Computed values

According to MEAM (force field), face-centered cubic titanium has an energy per atom referenced to the P6/mmm structure of -95.39 meV per atom.
According to PBE+D3(BJ), InSbTe₃ (space group P-1) has an average volume per atom of 30.7 Å^3/atom.
At the Stillinger-Weber (force field) level, Cd₅HgS₃Se₃ (space group Cm) ((001)-plane biaxial strain: +3%) shows an average volume per atom of 27.3 Å^3/atom.
According to mBJ, MgZnO₂ (space group P3m1) ((0001)-plane biaxial strain: +3%) has an electron band mass of 0.42 m_0.
According to PBEsol, L12 Pt₃Mn (space group Pm-3m) (opposite spins on successive (111) layers) has a calculated bandgap of 0.00 eV.
At the PBE level, In2GeS (space group R3m) shows a formation energy per atom of -0.18 eV/atom.
At the PBEsol level, NbCrC (space group P3m1) shows a ⟨ρλ⟩ (orientational average) of 12.07 10⁻¹⁶ Ω m², a basal-plane resistivity scaling figure of merit (ρ0λ) of 12.01 10⁻¹⁶ Ω m², a ρ0λ along c of 12.19 10⁻¹⁶ Ω m², a ν (Hill average) of 0.276, a polycrystalline P-wave velocity of 7.403 km/s and a polycrystalline transverse sound velocity of 4.120 km/s.
At the PBEsol level, Sc₂GaAlO₆ (space group R3) shows a Hill-averaged shear modulus GH of 94.67 GPa, a polycrystalline Young's modulus (Hill) of 246.1 GPa, an elastic stiffness c11 of 357.9 GPa, an elastic stiffness c12 of 161.2 GPa and an elastic stiffness c13 of 128.7 GPa.
According to PBE, Sn₃PtS₇Se (space group R3m) (ε_[0001] = -0.5%, uniaxial) has a reciprocal of the direction-averaged inverse hole effective mass of 0.844 m_0.
At the PBE level, CSi₇ (space group R3) shows an average volume per atom of 15.9 Å^3/atom.
According to PET-OMat-S (machine-learned potential), Pb₂SnS₃ (space group P-3m1) has an average volume per atom of 26.3 Å^3/atom.
According to non-SCC DFTB (tight binding), orthorhombic tridymite (silica) (space group C222₁) (ε_[010] = +3%, uniaxial) has an average volume per atom of 14.0 Å^3/atom. In the lab, unstrained SiO2 (C2221) shows a volume of 15.08 Å³/atom (diffraction).
According to HSE06@PBE, CsH₂AsO₄ (cesium dihydrogen arsenate) (space group P2₁/m) (uniaxial [100] strain of +1%, laterally clamped) has a calculated minimum direct energy gap of 5.762 eV.
According to rev-vdW-DF2, AlB₂N₃ (space group P6₃/mmc) has a formation energy per atom of 0.08 eV/atom.
At the PET-OMAD-S (machine-learned potential) level, Sn₃GeO₈ (space group Cmmm) (ε_[010] = +1%, uniaxial) shows an elastic strain energy of 1.263 meV per atom and a uniaxial normal stress (compression negative) of 3.465 GPa.
According to BLYP, epsilon-Cu3Sn (space group Pmmn) (-1% uniaxial strain along [001]) has an average volume per atom of 15.6 Å^3/atom. In the lab, unstrained Cu3Sn (Pmmn) shows a volume of 14.05 Å³/atom (diffraction).
According to PBEsol, NaFeSn2O6 (space group C2/c) (-1.6% biaxial strain in the (001) plane) (remark: not the ground state) has a net magnetization of 0.50 μ_B/atom.
At the SevenNet-0 (machine-learned potential) level, PdFeCoNi (space group Pmmm) shows a formation energy per atom of 0.03 eV/atom.
According to PET-OMat-S (machine-learned potential), an atomically thin sheet of SnSSe (+1.5% in-plane uniaxial strain perpendicular to the shortest lattice vector) has an elastic strain energy of 1.598 meV per atom and a σ2D (uniaxial, tensile positive) of 0.818 N/m.
According to MACE-MPA-0 (machine-learned potential), Ga₅Al₅C₆N₂ (space group P3m1) has a formation energy per atom of -0.05 eV/atom.
According to PBEsol, ZnPbSTe (space group R3m) (remark: doubtful) has a unit cell dimension c of 21.93 Å.
At the mBJ level, Sc₃In₃AlN₇ (space group Cm) ((001)-plane biaxial strain: +1%) shows an electron band mass of 0.64 m_0.
According to PET-OMat-S (machine-learned potential), HfVO₄ (space group Cmmm) (ε_[001] = +1.5%, uniaxial) has an average volume per atom of 11.6 Å^3/atom.
At the PBE0 level, Bi₂FeAlO₆ (space group R3) shows a net magnetization of 0.50 μ_B/atom.
At the PBE level, InAl₂P₂As (space group P3m1) (sheared by +2.25% between the [1-100] and [11-20] axes) shows a reciprocal of the direction-averaged inverse hole effective mass of 0.217 m_0, an elastic strain energy of 1.525 meV per atom and a shearing stress of 0.927 GPa.
According to HSE06@PBE, Pb2AlNbO6 (space group P4/mmm) (+3% uniaxial strain along [110], other dimensions held) has a calculated bandgap of 2.48 eV.
At the LDA level, CdCu₅O₆ (space group Cm) shows a DOS near EF (about ±0.4 eV) of 0.888 states/eV per atom.
According to optB88-vdW, HfNiGeSi (space group Pm) (constrained to the TiNiGeSi lattice) has a DOS near EF (about ±0.2 eV) of 0.477 states/eV per atom.
According to GFN1-xTB (tight binding), GaAs (gallium arsenide) ((110)-plane biaxial strain: -1.2%) has an elastic strain energy of 2.270 meV per atom and an average in-plane stress (σxx + σyy)/2 (tensile > 0) of -1.289 GPa.
At the PBE level, InGaSe₂ (space group P4/mmm) shows a formation energy per atom of -0.39 eV/atom.
According to PBE, inverse spinel Co₂SnO₄ (space group Imma) (remark: not the ground state) has a volumetric mass density of 6.007 g/cc, a nearest-neighbor distance averaged over all atoms of 2.033 Å, a cell parameter a of 6.016 Å, a unit-cell parameter b of 6.282 Å, a unit cell dimension c of 8.793 Å and an average of the 6 shortest interatomic distances from the Sn site of 2.104 Å. In experiments on Co2SnO4 (Fd-3m), the density is 6.3 g/cm³.
According to PBEsol, hexagonal CsMgCl3 (space group P63/mmc) (+0.75% uniaxial strain along [0001]) has a reciprocal of the direction-averaged inverse hole effective mass of 2.292 m_0.